With r2SCAN0, we obtain for thiospinel Cr2FeS4 a calculated smallest valence-to-conduction band separation at the same k-point of 3.21 eV.
With MS2, we obtain for bismuthinite (Bi2S3) in Pnma an a of 11.430 Å, a lattice parameter b of 3.974 Å and a lattice constant c of 11.097 Å. Experimentally, it has a = 11.322 Å (powder X-ray diffraction, on the paper's own axes).
With rVV10, we obtain for KAl3(SO4)2(OH)6 in R-3m a longitudinal sound speed of 7.08 km/s, a v_T of 4.37 km/s and a Debye temperature θ_D of 668 K.
With revPBE, we obtain for AgPdI3O9 in P-1 (remark: it relaxed far from the starting structure) a calculated band gap of 1.50 eV.
Calculations on HoIr2 in Fd-3m with revPBE yield a mean atomic volume of 18.2 Å3/atom. In the lab, HoIr2 (Fd-3m) shows a volume of 17.51 Å³/atom (diffraction).
With DFT-HSE06, we obtain for kosmochlor (CrNaSi2O6) a stiffness matrix element C33 of 303 GPa, a stiffness matrix element C44 of 76.0 GPa and a stiffness matrix element C66 of 102 GPa.
Calculations on 2H-MoSe2 in P63/mmc with PBE0 yield a mean atomic volume of 22.6 Å3/atom.
With SCAN, we obtain for MnGeP2 chalcopyrite (remark: in its own antiferromagnetic order) a net magnetic moment μ of 0.00 Bohr magnetons per atom.
With optB86b-vdW, we obtain for CsCl-type AuTm an a of 3.517 Å. Experiment gives it a = 3.516 Å (CsCl type, 298 K).
Calculations on CdCeCsSe3 in Cmcm with HSE06+D3 yield a spin moment per Ce atom of 0.99 μ_B.
With vdW-DF3-opt2, we obtain for UAl3 in Pm-3m a mean atomic volume of 19.3 Å3/atom. Measurements on it find a volume of 19.23 Å³/atom (diffraction).
With r2SCAN+rVV10, we obtain for C14 Laves phase Fe2Nb an a of 4.872 Å and a lattice constant c of 7.928 Å. In the lab, it shows a = 4.82, c = 7.87 Å (MgZn2 type, inclusions in sintered Nd-Fe-B magnet).
With an optimally tuned hybrid with spin-orbit coupling, we obtain for CsCl-type CsBr in Pm-3m (on the r2SCAN+rVV10 structure) a calculated band gap of 7.41 eV. As measured, CsBr (Pm-3m) has a band gap of 7.3 eV (CsCl type, mostly low-temperature values).
Calculations on GdAs in Fm-3m with DFT-r2SCAN yield a heat of formation of -1.75 eV/atom. Experimentally, it has a formation enthalpy of -74.4 kcal/mol (NaCl structure).
Calculations on ε-FeSi in P213 with DFT (LDA) yield an a of 4.369 Å. In the lab, it shows a = 4.489 Å (B20, 298 K).
Calculations on Bi2MnTe4 in R-3m with r2SCAN+D4 yield a calculated band gap of 0.99 eV. In the lab, it shows a band gap of 0.17 eV (single crystal, 30 K, infrared interband onset).